{"formula": "ScCuOTe", "sg": "Pmm2, No. 25", "case": "+1% biaxial strain in the (001) plane", "xc": "PBEsol", "remark": "without LO-TO splitting", "highest Γ-point phonon frequency [1/cm]": 390}
{"formula": "YPaO4", "sg": "I41/amd", "xc": "r²SCAN+D3(BJ)", "remark": "without LO-TO splitting", "highest Γ-point phonon frequency [1/cm]": 669}
{"formula": "Cu5Co3", "sg": "P-6m2, No. 187", "xc": "SevenNet-l3i5 (machine-learned potential)", "remark": "without LO-TO splitting", "highest Γ-point phonon frequency [1/cm]": 334}
{"formula": "In2SeS", "sg": "R3m, No. 160", "xc": "PET-OMat-S+D3(BJ) (machine-learned potential)", "remark": "without LO-TO splitting", "highest Γ-point phonon frequency [1/cm]": 259}
{"formula": "lutetium orthotantalate", "sg": "P-4m2, No. 115", "xc": "LDA", "remark": "without LO-TO splitting", "highest Γ-point phonon frequency [1/cm]": 691}
{"formula": "Hg2Nb2O7", "sg": "Fd-3m", "case": "+1% biaxial strain in the (001) plane, other dimensions held", "xc": "MACE-MPA-0 (machine-learned potential)", "remark": "without LO-TO splitting", "highest Γ-point phonon frequency [1/cm]": 798}
{"formula": "Bi2SeTe2", "case": "sheet", "xc": "PET-OMat-S (machine-learned potential)", "remark": "without LO-TO splitting", "highest Γ-point phonon frequency [1/cm]": 155}
{"formula": "wurtzite GaP", "sg": "P63mc", "case": "-1.6% uniaxial strain along [0001]", "xc": "PBEsol", "remark": "without LO-TO splitting", "highest Γ-point phonon frequency [1/cm]": 378, "expt.": "unstrained GaP (zinc blende, F-43m): highest zone-centre phonon = 367 cm⁻¹ (Raman spectroscopy)"}